How well do first-principles methods describe D022 HfGa3 (I4/mmm)?

Formation energy
- calculated, r2SCAN: -0.413 eV/atom
- calculated, PBE: -0.378 eV/atom
- calculated, the RPA on formation and cohesion (on r²SCAN's orbitals): -0.39 eV/atom
- lab: -169 kJ/mol, or -0.439 eV per atom (formation enthalpy, give or take 0.028, by direct synthesis calorimetry)
- lab: -169.6 kJ/mol, or -0.4394 eV/atom (formation enthalpy, 298 K, direct synthesis calorimetry)

Volume
- calculated, PBE: 17.3 Å³/atom
- calculated, r2SCAN: 16.79 Å³/atom
- lab: 17.01 Å³/atom (diffraction)

Lattice constant c
- calculated, r2SCAN: 9.028 Å
- lab: 9.032 Å (D022)
- lab: 9.033 Å (D022)